trigonal RbPbSbBr$_{6}$ (space group P312) by revTPSS (remark: doubtful: it includes the strain energy of another functional's geometry) -> heat of formation -1.1 eV/atom
trigonal zinc silicon nitride (ZnSiN$_{2}$) (space group P3m1), pressurized to 6 GPa by r²SCAN0 -> computed bandgap energy 3.2 eV
rhombohedral LiK$_{2}$BiCl$_{6}$ (space group R3) by r2SCAN meta-GGA -> heat of formation -1.8 eV/atom
tetragonal TiGeAs (space group I4mm) by HSE06 hybrid DFT (remark: without LO-TO splitting) -> ω$_{max}$(Γ) 258 1/cm
monoclinic SrNb$_{2}$S$_{6}$ (space group C2/m) by r2SCAN meta-GGA -> direction-averaged hole mass m$_{h}$ (harmonic mean) 0.720 m₀
wurtzite InP (space group P63mc) by PBEsol on HSE06 bands+SOC -> hole mobility perpendicular to the c axis at 300 K 152.8 cm²/(V s), 300 K hole mobility along the crystallographic c axis 101.0 cm²/(V s), average hole drift mobility in the plane of strain at 300 K 126.9 cm²/(V s), μ$_{p}$ normal to the strained plane at 300 K 152.8 cm²/(V s); vs lab value: InP (F-43m): hole mobility = 150 cm²/(V s) (295 K); InP (cubic, F-43m): hole mobility = 150 cm²/(V s) (300 K)
tetragonal TaAg$_{2}$Ga$_{3}$ (space group P4mm) by AM05+SOC (remark: doubtful) -> average DOS within approximately ±0.2 eV of the Fermi level 0.434 states/eV per atom
monoclinic WVN (space group P2/m) by r2SCAN meta-GGA -> room-temperature resistivity 57 μΩ·cm
monoclinic In$_{6}$P$_{3}$SbAs$_{2}$ (space group Cm) by TASK -> effective mass of electrons 0.07 m₀
trigonal CSi$_{3}$ (space group P-3m1) by r2SCAN meta-GGA -> average DOS within approximately ±0.2 eV of the Fermi level 0.154 states/eV per atom
tetragonal CsAgH$_{2}$I$_{4}$ (space group I422) by DFT (PBEsol) (remark: doubtful) -> direction-averaged hole mass m$_{h}$ (harmonic mean) 0.457 m₀
BiSbTe5 (space group Cm), -3% uniaxial strain along [010] by PET-MAD-S 1.6+D3(BJ) (machine-learned potential) -> E$_{strained}$ − E$_{unstrained}$ 4.715 meV/atom, stress along the uniaxial loading direction (positive for tension) -1.379 GPa
cubic MgY$_{3}$C (space group Pm-3m), ε_[110] = +1%, uniaxial by r2SCAN meta-GGA -> atomic volume 25 Å3/atom
tetragonal Pt$_{2}$AgZn (space group P4/mmm), pressurized to 6 GPa by AM05 (remark: doubtful) -> mean Fermi speed 9.425 10⁵ m/s
tetragonal Sc$_{2}$As (space group P4/nmm) by r²SCAN+rVV10 -> heat of formation -1.1 eV/atom
orthorhombic Mo$_{2}$RhCo (space group Pmmm), [001] axis strained by +3.6%, remaining dimensions unchanged by PET-MAD-S 1.6 (machine-learned potential) -> E$_{strained}$ − E$_{unstrained}$ 22.16 meV/atom, stress along the uniaxial loading direction (positive for tension) 14.05 GPa